BSb (P63/mmc) by PBE0 (remark: doubtful: the run may have ended in a false, metastable or unconverged electronic or spin state) => theoretical bandgap 0.00 eV
TaNb (P4/nmm) by revPBE => theoretical bandgap 0.00 eV
Ga3As2Sb (Cm, No. 8) by r2SCAN => theoretical bandgap 0.25 eV
MgAl (Pm-3m) by PBE => theoretical bandgap 0.00 eV [expt.: MgAl (phase not stated): band gap = 0 eV (metallic, no gap)]
wurtzite ZnS (P63mc, No. 186), under biaxial strain of +2.4% in the (0001) plane, other dimensions fixed by r2SCAN => theoretical bandgap 2.39 eV [expt.: unstrained ZnS (2H, P63mc): band gap = 3.91 eV (2 K, gap at Gamma)]
Ti3Nb3C4 (P-3m1), at 2.5 GPa by PBE => theoretical bandgap 0.00 eV
SbP4TaO10 (Pc, No. 7) by PBE => theoretical bandgap 1.65 eV
Sr2ZrTiO6 (P4/mmm, No. 123) by r2SCAN => theoretical bandgap 2.81 eV
GeTiO3 (Amm2, No. 38) by HSE03 => theoretical bandgap 2.90 eV
ScAl2BN4 (P3m1, No. 156) by HSE06 => theoretical bandgap 3.54 eV
Pt7PdGeSi7 (Pm, No. 6), under biaxial strain of +3% in the (001) plane, other dimensions fixed by PBEsol => theoretical bandgap 0.00 eV
ordered InSe0.5S0.5 (P-6m2, No. 187), +2% equibiaxial strain in (0001) by HSE06 => theoretical bandgap 0.97 eV
Si, under 10 GPa pressure by HSE06 => theoretical bandgap 1.05 eV [expt.: Si (diamond, Fd-3m) at ambient pressure: band gap = 1.11 eV (298 K)]
HfSi4C5 (P3m1, No. 156) by LDA => theoretical bandgap 1.01 eV
ordered Sn0.0625Ge0.0625Si0.875 (P-42m, No. 111), -0.8% equibiaxial strain in (001) by HSE06@PBE => theoretical bandgap 0.82 eV
TiMo (Cmmm, No. 65), uniaxial [010] strain of +1%, laterally clamped by PBE => theoretical bandgap 0.00 eV
Cd5Ga3 (C2/m, No. 12), at the lattice parameters of Tl5Ga3 by PBEsol => theoretical bandgap 0.00 eV
wurtzite GaP (P63mc, No. 186) by GW (G0W0@PBE) => theoretical bandgap 2.02 eV [expt.: GaP (wurtzite, P63mc): band gap = 2.13 eV (nanostructure, 4 K)]
Ba6AgIn (P-6m2, No. 187) by PBEsol => theoretical bandgap 0.00 eV
ordered Hf0.8Zr0.2N (Immm, No. 71), +1.5% equibiaxial strain in (001) by MS2 => theoretical bandgap 0.00 eV
MoSeO4 (P2/m), at 2.5 GPa by PBEsol => theoretical bandgap 0.00 eV
NiAs-type SnCu (P63/mmc), +1% uniaxial strain along [0001], other dimensions held by LDA => theoretical bandgap 0.00 eV
Ge2Sc2Te5 (Cm) by rSCAN => theoretical bandgap 0.89 eV
Ba2ScNbO6 (Amm2, No. 38) by PBE => theoretical bandgap 1.43 eV